crystal & space group & system & functional & remark & result & measured \\
\hline
MoSnS$_4$ (molybdenum tin sulfide) & No. 187 & - & optB88-vdW & - & volume 20.6 Å³/atom & - \\
spinel cobalt(II,III) sulfide & - & uniaxial strain ∥ [001]: -0.8% & DFT-PBE & - & volume 14.3 Å³/atom & unstrained Co3S4 (Fd-3m): volume = 14.84 Å³/atom (diffraction) \\
SnSi2Ge3 & P3m1 & - & SevenNet-l3i5 (machine-learned potential) & without LO-TO splitting & top optical phonon 332 cm-1 & - \\
K$_2$Zn$_6$O$_7$ (potassium zinc oxide) & No. 136 & - & DFT-PBEsol & - & energy of formation -1.46 eV/atom & - \\
zinc-blende HgSe & F-43m & - & revPBE+D3(BJ) & - & bulk modulus 49 GPa & bulk modulus = 50 GPa \\
In$_2$GaAlN$_4$ (indium gallium aluminum nitride) & No. 6 & uniaxial strain ∥ [010]: +2% & DFT-r2SCAN & - & mean electron mass 0.13 m_e & - \\
KLiCoO$_2$ (potassium lithium cobalt oxide) & No. 12 & - & PBE+U & - & largest spin moment on one atom 2.580 μB & - \\
Mo$_2$VN$_3$ (molybdenum vanadium nitride) & No. 36 & - & DFT-r2SCAN & - & energy of formation -0.74 eV/atom & - \\
B$_3$P$_2$As & No. 119 & uniaxial strain ∥ [100]: +1% & GW (G₀W₀@PBE) & - & theoretical band gap 1.72 eV & - \\
AuAlS$_3$ (gold aluminum sulfide) & No. 9 & - & DFT-PBEsol & - & mean distance from the Al site to its 5 nearest neighbours 2.402 Å & - \\
Ag$_3$In$_3$SnSb (silver indium tin antimonide) & No. 25 & uniaxial strain ∥ [010]: -2.4% & MACE-MPA-0 (machine-learned potential) & - & energy relative to the unstrained cell 1.055 meV/atom; uniaxial stress, positive in tension -0.629 GPa & - \\
TiReS$_4$ (titanium rhenium sulfide) & No. 187 & - & DFT-r2SCAN & - & density of states within about 0.2 eV of the Fermi level 0.683 states/eV per atom & - \\
Sn3GeSi3 & Cm & +0.75% shear strain between [001] and [010] & DFT-PBEsol & - & density of states within about 0.4 eV of the Fermi level 0.084 states/eV per atom; energy relative to the unstrained cell 0.188 meV/atom; shear stress 0.322 GPa & - \\
LiC (lithium carbide) & No. 71 & (001) biaxial strain, ε = +3% & DFT-PBEsol & - & volume 12.1 Å³/atom & unstrained LiC (Immm): volume = 11.99 Å³/atom (diffraction) \\
MnPdPtNi & Pmmm & on the lattice of MnCoPtNi & DFT-PBE & - & density of states at the Fermi level 0.915 states/eV per atom; mean Fermi velocity 3.247 10⁵ m/s; spin polarisation near the Fermi level 8.95 %; largest spin moment on one atom 3.429 μB & - \\
Fe$_3$V$_2$CrO$_8$ (iron vanadium chromium oxide) & No. 166 & - & PBE+U & - & volume 11.3 Å³/atom & - \\
zirconium disulphide & - & sheet, uniaxial Δa/a$_0$ = +4%, with a the shortest lattice vector & DFT-r2SCAN & - & energy relative to the unstrained cell 14.13 meV/atom; uniaxial stress, positive in tension 2.832 N/m & - \\
MgCo$_6$P$_4$ (magnesium cobalt phosphide) & No. 187 & - & DFT-PBEsol & - & energy of formation -0.74 eV/atom & - \\
Ga$_5$AlAs$_6$ (gallium aluminum arsenide) & No. 6 & lattice fixed to that of Ga$_5$AlP$_6$ & DFT-PBEsol & - & mean distance to the nearest neighbour 2.356 Å; mean distance from the As site to its 4 nearest neighbours 2.357 Å & - \\
gallium monoarsenide & - & - & HSE06@PBE & - & theoretical smallest direct gap 1.249 eV & band gap = 1.42 eV (300 K) \\
hexagonal GST225 & No. 164 & - & DFT (LDA) & doubtful: the gap is so narrow that the bands may be crossed or inverted & theoretical smallest direct gap 0.036 eV & optical gap = 0.5 eV (hexagonal) \\
rock-salt barium monoselenide & No. 225 & +3.6% strain along the [111] axis, no transverse cell relaxation & RPBE & - & hole mass (harmonic mean over directions) 0.516 m_e & - \\
MgZr$_2$O$_5$ (magnesium zirconium oxide) & No. 63 & (001) biaxial strain, ε = +1.5% & DFT-PBEsol & - & mean electron mass 1.68 m_e & - \\
lead metastannate & No. 99 & - & AM05 & doubtful: it includes the strain energy of another functional's geometry & energy of formation -1.35 eV/atom & - \\